Computed values

B4P3N in Imm2, under biaxial strain of +1% in the (010) plane / HSE06 / computed band gap: 0.9 eV
EuZn2GaSi in I4mm / PBEsol+D3(BJ)+U / net magnetic moment: 1.4 μB/atom
TiHf3B4 in Pmm2 / PET-OMAD-S (machine-learned potential) / formation energy: -0.8 eV/atom
LiThNS in R-3m, in the LiThNSe lattice / PBEsol (remark: without LO-TO splitting) / highest zone-center phonon frequency: 550 cm-1
MoW2Ru3Ni6 in C2/m / r²SCAN / formation energy: 0.0 eV/atom
KRhO2 in P63/mmc / PBEsol / elastic Debye temperature: 493.4 K
CaSiSeO6 in P312 / PBEsol (remark: without LO-TO splitting) / highest zone-center phonon frequency: 763 cm-1
HfIr2B2 in I4/mmm / BEEF-vdW (remark: without LO-TO splitting) / highest zone-center phonon frequency: 634 cm-1
Sn4TiS4Se6 in P3m1, under biaxial strain of +1.5% in the (0001) plane / HSE06+D3(BJ) / volume: 23 Å³/atom
rock-salt hafnium monocarbide in Fm-3m, ε_[110] = +1.5%, uniaxial / HSE06 / density of states within about 0.2 eV of the Fermi level: 0.098 states/eV per atom / energy relative to the unstrained cell: 3.784 meV/atom / uniaxial stress, positive in tension: 6.616 GPa
K2S in Fm-3m, +1% uniaxial strain along [111] / PBEsol / volume: 33 Å³/atom; vs experimental value: unstrained K2S (Fm-3m): volume = 33.65 Å³/atom (diffraction)
InGa5Te3Se3 in Cm, ε_[010] = -2%, uniaxial / r²SCAN+D3(BJ) / lowest optical phonon at the zone centre (negative if imaginary): 42.66 cm⁻¹
Mg2CdZnO4 in Cm / MACE-MPA-0+D3(BJ) (machine-learned potential) / bulk modulus: 110 GPa
LuIr3B2 in P6/mmm / MACE-MPA-0 (machine-learned potential) / volume: 13 Å³/atom
Ga2AlN2P in P3m1, -2% biaxial strain in the (11-20) plane / PBEsol / volume: 13 Å³/atom
TaTiV2N4 in Pmm2 / PBEsol / phonon-limited resistivity at 300 K: 34 μΩ cm
Ag2SnCdCl6 in R3 / r²SCAN / volume: 26 Å³/atom
Nb2O2IBr3 in P1, ε_[010] = +2%, uniaxial / CHGNet 0.3.0+D3(BJ) (machine-learned potential) / lowest optical phonon at the zone centre (negative if imaginary): -26.56 cm⁻¹
RbScGeBr6 in P312 / PET-OMat-S (machine-learned potential) / elastic constant C44: 4.35 GPa / highest zone-centre vibration of the computed cell: 240.5 cm⁻¹ / Poisson's ratio (Hill average): 0.328 / longitudinal speed of sound in a polycrystal: 2.316 km/s / transverse speed of sound in a polycrystal: 1.171 km/s / elastic Debye temperature: 116.2 K
rock-salt scandium monosulfide, ε_[110] = +3.6%, uniaxial / r²SCAN / lowest optical phonon at the zone centre (negative if imaginary): 295.8 cm⁻¹
AlB2-type tantalum diboride, under biaxial strain of +2.4% in the (10-10) plane / r²SCAN / volume: 9 Å³/atom; vs experimental value: unstrained TaB2 (P6/mmm): volume = 8.90 Å³/atom (diffraction)
TlCdRhCl6 in P312, -1% biaxial strain in the (10-10) plane / HSE06 (remark: without LO-TO splitting) / highest zone-center phonon frequency: 318 cm-1
AgGeSeS2 in C2/m, +1.5% biaxial strain in the (001) plane / r²SCAN+D3(BJ) / lowest optical phonon at the zone centre (negative if imaginary): 29.63 cm⁻¹
HfPdCoSi2 in I-4m2 / HSE06 / formation energy: -0.6 eV/atom